DFT results

## cubic VCa3O4 (Pm-3m)
r2SCAN results
magnetic moment: 0.0 μB/atom

## Heusler AlNi2Mn
PBE results
magnetic moment: 1.0 μB/atom

## orthorhombic TiVHf2O8 (Pmm2)
r2SCAN results
magnetic moment: 0.1 μB/atom

## tetragonal Cu3Mn2 (I4/mmm), -0.5% uniaxial strain parallel to [100]
PBEsol results
magnetic moment: 1.5 μB/atom

## Sr2TiMnO6 (P4/mmm), -1.6% biaxial strain in the (001) plane
SCAN results
remark: not the ground state
magnetic moment: 0.3 μB/atom

## monoclinic Cr2SeO5 (C2/m)
r2SCAN results
magnetic moment: 0.0 μB/atom

## hexagonal Ni5Lu (P6/mmm), under biaxial strain of -1.2% in the (11-20) plane
PBEsol results
magnetic moment: 0.2 μB/atom

## orthorhombic Ni2HgP2O8 (Fddd)
PBE+U results
magnetic moment: 0.0 μB/atom

## post-perovskite IrCaO3
r2SCAN results
magnetic moment: 0.2 μB/atom
measured: saturation moment per atom 0.008 μB (polycrystal, 5 K, SQUID magnetometry)

## trigonal Cr2VLi6F18 (P-3m1)
PBE+U results
magnetic moment: 0.2 μB/atom

## NaFeO2 (R-3m), +1.6% uniaxial strain along [0001]
PBEsol results
magnetic moment: 0.2 μB/atom

## hexagonal ReWTe4 (P-6m2)
rev-vdW-DF2 results
magnetic moment: 0.1 μB/atom